| crystal | space group | system | theory | remark | result | measured |
|---|---|---|---|---|---|---|
| B-Ta$_{2}$O$_{5}$ | C2/c | gold-for-tantalum substitution, 1/12 substitution | optB88-vdW | - | calculated gap between the highest occupied and lowest unoccupied levels 1.332 eV | - |
| Pt₂IrRuLa₈ | P2/m, monoclinic | neutral Ru on the Pt site (Ru(Pt)), cell size N_atoms = 24 | r²SCAN | - | electronic density of states near the Fermi level (within about 0.4 eV) 0.892 states/eV per atom | - |
| Hf4SbAs2P | P-6m2 | Ga substituting for Sb, 1 in 4 | OFR2 | doubtful: it includes the strain energy of another functional's geometry | substitution energy E$_{sub}$ 0.84 eV | - |
| tetragonal ordered Mg$_{0.125}$Cd$_{0.125}$Hg$_{0.75}$S | P$\bar{4}$2m | neutral antisite sulfur on the mercury sublattice (site 2 of 3), vs. pure elements, 32 atoms/cell | HSE | - | formation energy 2.32 eV | - |
| tetragonal Y$_{2}$CoZn(110) | P4/mmm | slab thickness = 7.2 Å | GGA-PBEsol | - | E$_{surf}$ 1.25 J m⁻² | - |
| Fe4PtNi | - | (110) film, about 8 Å thick (on the ordered crystal's own axes), with Co for the outermost Fe | HSE | - | magnetic moment per atom 1.91 μB per atom | - |
| trigonal SnB$_{2}$O$_{3}$F$_{2}$ | P31m | - | r2SCAN+rVV10 | - | calculated bandgap energy 4.99 eV | band gap 5.1 eV (powder, UV-vis reflectance) |
| trigonal RbAu$_{3}$Se$_{2}$ | P$\bar{3}$m1 | - | HSE | doubtful: two programs disagree under PBEsol | mean nearest-neighbor separation 2.677 Å; a-axis length 6.253 Å | a = 6.112 Å (single crystal, single-crystal diffraction) |
| monoclinic YNiF$_{5}$(100) | C2/c | slab thickness = 8.1 Å | r²SCAN | not the ground state | valence band maximum below the vacuum level 7.54 eV | - |
| orthorhombic Ni$_{2}$SnSb(100) | Pbcm | slab thickness = 7.9 Å | HSE | doubtful: it includes the strain energy of another functional's geometry | E$_{surf}$ 1.37 J m⁻² | - |
| MgRh2Bi4 | R-3m | (10-11) surface, 3.9 Å film | r²SCAN | - | E$_{vac}$ − E$_{F}$ 4.27 eV | - |
| TaNb4Si3 | I4/mcm | - | PET-OMat-S (machine-learned potential) | - | atomic volume 16.2 Å³/atom | - |
| tetragonal MgLa$_{2}$Sn$_{9}$ | P4/mmm | lead-for-tin substitution (site 3 of 4), 1/18 substitution | r2SCAN+D3(BJ) | doubtful: it includes the strain energy of another functional's geometry | substitution energy E$_{sub}$ 0.09 eV | - |
| rhombohedral Sc$_{2}$SbS | R3m | - | r²SCAN | - | a-axis length 3.821 Å; lattice constant c 20.30 Å; mass per unit volume 4.730 g/cm^3; mean nearest-neighbor separation 2.710 Å; min. internuclear distance 2.618 Å | - |
| orthorhombic Mg$_{3}$Zr$_{2}$Ga$_{3}$ | Pmmm | silver-for-magnesium substitution (site 1 of 3), 1/12 substitution | MACE-MPA-0 (machine-learned potential) | - | substitution energy E$_{sub}$ 0.00 eV | - |
| Au2InSb | Pm | - | TM | doubtful: it includes the strain energy of another functional's geometry | formation energy referenced to the P21/m phases of AuSb and AuIn 19.69 meV per atom | - |
| orthorhombic Rb$_{2}$Pt$_{3}$S$_{4}$ | Fmmm | neutral platinum monovacancy (site 2 of 2), 36-site supercell | RS-DDH | - | calculated widest band gap in the vicinity of the Fermi level 1.615 eV | - |
| TiSi2-type RuAl$_{2}$ | - | calcium-for-ruthenium substitution, 1/8 substitution | WC | doubtful | total spin magnetic moment of the cell 0.000 μ_B | - |
| orthorhombic TaCoSi | Pnma | - | HSE | - | electronic density of states near the Fermi level (within about 0.4 eV) 0.205 states/eV per atom | - |
| cubic V$_{2}$MoMn(110) | F$\bar{4}$3m | slab thickness = 4.2 Å | WC | - | E$_{vac}$ − E$_{F}$ 4.18 eV | - |
| orthorhombic LiZrCu$_{2}$Au$_{2}$ | Imm2 | - | HSE | - | calculated bandgap energy 0.00 eV | - |
| GeO$_{2}$ | - | (001)-oriented slab, ~10 Å thick, outermost O replaced by Te | HSEsol | - | calculated minimum direct energy gap 2.375 eV | - |
| MgAgCl3 | R-3 | - | r2SCAN+D3(BJ) | - | average electron effective mass 0.36 m₀ | - |
| Sr2MgBi2 | Cmc21 | (100) surface, 4.9 Å film | GGA-PBEsol | - | electron affinity 3.35 eV | - |
| chalcopyrite CuAlSe$_{2}$ | - | iridium-for-aluminum substitution, 1/10 substitution | LDA | - | calculated gap between the highest occupied and lowest unoccupied levels 0.000 eV | - |
| cubic AgAl | Fd$\bar{3}$m | - | AM05 | - | electronic density of states near the Fermi level (within about 0.4 eV) 0.356 states/eV per atom | - |
| monoclinic ordered MoS$_{0.5}$SeTe$_{0.5}$ | Cm | nanosheet, 2-layer slab | HISS | - | calculated bandgap energy 1.70 eV | - |
| tetragonal Ta$_{4}$CoSi(100) | I422 | slab thickness = 6.1 Å | GGA-PBEsol | - | E$_{surf}$ 3.36 J m⁻² | - |
| Co2AlSi2 | P-3m1 | Tl substituting for Al, 1 in 6 | HSEsol | - | electronic density of states near the Fermi level (within about 0.4 eV) 0.225 states/eV per atom | - |
| monoclinic Mg$_{6}$TeSe$_{5}$ | C2/m | - | GGA-PBEsol | - | E$_{form}$ -1.17 eV per atom | - |
| monoclinic Ti$_{3}$ZnAl | C2/c | mercury-for-aluminum substitution, 1/6 substitution | LDA | - | electronic density of states near the Fermi level (within about 0.4 eV) 0.980 states/eV per atom | - |
| rhombohedral In$_{3}$Se$_{2}$S$_{2}$ | R3m | neutral indium self-interstitial, 28-site supercell | HSE12s | - | electronic density of states near the Fermi level (within about 0.4 eV) 0.135 states/eV per atom | - |